Computed values

| Formula | Space group | System | Theory | Remark | Result | measured |
|---|---|---|---|---|---|---|
| CsSrInBr6 | P312 | in the CsSrInCl6 lattice | HSE06 hybrid DFT | - | calculated Eg^dir 4.208 eV | - |
| Cu2Ga2STe3 | C2 | - | HSE06 hybrid DFT | - | calculated Eg^dir 1.452 eV | - |
| MgSnSe2 | R-3m | - | HSE06 hybrid DFT | - | calculated Eg^dir 0.896 eV | - |
| SnSi5 | I-4m2 | +3.6% strain applied along the [110] axis | WC | doubtful: the gap is so narrow that the bands may be crossed or inverted | calculated Eg^dir 0.127 eV | - |
| CsYS2O8 | P-3m1 | - | RS-DDH | - | calculated Eg^dir 9.588 eV | - |
| In4Se3S | R3m | +2% biaxial strain in the (0001) plane, other dimensions held | r2SCAN+D3(BJ) | - | calculated Eg^dir 0.637 eV | - |
| SrInP | P3m1 | in the SrInAs lattice | HSE06 hybrid DFT | - | calculated Eg^dir 0.805 eV | - |
| Ge4SSeTe2 | R3m | biaxial ε∥ = -1.5%, (0001) plane | rev-vdW-DF2 | - | calculated Eg^dir 0.686 eV | - |
| SrCaAuSb | F-43m | -0.75% uniaxial strain along [100] | HSE06 hybrid DFT | - | calculated Eg^dir 0.676 eV; E_strain 0.273 meV per atom; σ (uniaxial, tension positive) -0.408 GPa | - |
| wurtzite BP | P63mc | - | HSE03 | - | calculated Eg^dir 3.440 eV | BP (F-43m): smallest direct gap 4.25 eV (film, photo- and electroreflectance) |
| BaS | P63/mmc | - | GW (G₀W₀@HSE06) | - | calculated Eg^dir 3.882 eV | BaS (NaCl type, Fm-3m): smallest direct gap 3.94 eV (single crystal, 2 K, direct gap at X point) |
| ScBiO3 | Cc | biaxial ε∥ = +3%, (001) plane | DFT-LDA | - | calculated Eg^dir 2.693 eV | - |
| Ag4S3O3 | P1 | - | HSE06 hybrid DFT | - | calculated Eg^dir 0.945 eV | - |
| ZnGa2GeN4 | I-42m | - | GW (G₀W₀@HSE06) | - | calculated Eg^dir 3.406 eV | ZnGa2GeN4 (alloy, P63mc): band gap 3.02 eV |
| CaMg5P4 | P-3m1 | +2.4% biaxial (0001) strain at constant perpendicular cell length | DD-r2SCANH | - | calculated Eg^dir 2.892 eV | - |
| CdInPSe | R3m | in the CdInPS lattice | LMBJ | - | calculated Eg^dir 1.781 eV | - |
| Ca3S2Se | P-3m1 | - | MS-B86bl | - | calculated Eg^dir 3.397 eV | - |
| AlB2As3 | I-4m2 | at a pressure of 7.5 GPa | MVS | - | calculated Eg^dir 1.161 eV | - |
| RbLiH2Cl4 | I422 | - | HSE06 hybrid DFT | - | calculated Eg^dir 6.027 eV | - |
| HgZn3SSe3 | Cm | - | r2SCAN meta-GGA | - | calculated Eg^dir 1.028 eV | - |
| Sc3In2GaN6 | Amm2 | - | DD-r2SCANH+SOC | - | calculated Eg^dir 2.147 eV | - |
| GeS | P3m1 | biaxial ε∥ = -1%, (0001) plane | HSE06 hybrid DFT | - | calculated Eg^dir 2.744 eV | unstrained GeS (Pnma): smallest direct gap 1.7 eV (single crystal, 20 K, photoreflectance) |
| AlB4N3P2 | R3m | biaxial ε∥ = -1%, (0001) plane | r2SCANh | - | calculated Eg^dir 2.123 eV | - |
| BeMg2Zn2Te5 | R3m | +2.4% strain applied along the [1-100] axis | r2SCAN meta-GGA | - | calculated Eg^dir 2.025 eV | - |
| Cs3PS3 | R3m | - | r2SCAN meta-GGA | - | calculated Eg^dir 2.861 eV | - |
| SrZrTeO6 | P312 | - | HSE12s | - | calculated Eg^dir 4.967 eV | - |
| MgZnTe2 | P-4m2 | -1.2% strain applied along the [001] axis | DD-r2SCANH | - | calculated Eg^dir 2.803 eV | - |
| TlTeH | P-1 | -0.8% biaxial strain in the (100) plane | HSE06 hybrid DFT | - | calculated Eg^dir 0.735 eV | - |
| ZrGe2O6 | P-31m | - | r2SCANh | - | calculated Eg^dir 5.240 eV | - |
| BaSrMgB2S6 | Cm | +2% biaxial (100) strain at constant perpendicular cell length | r2SCANh | - | calculated Eg^dir 2.773 eV | - |
| Sc2Se2Te | Immm | - | evGW@r2SCAN | - | calculated Eg^dir 3.026 eV | - |
| KAuBr2 | P63/mmc | - | HSE06 hybrid DFT | - | calculated Eg^dir 4.427 eV | - |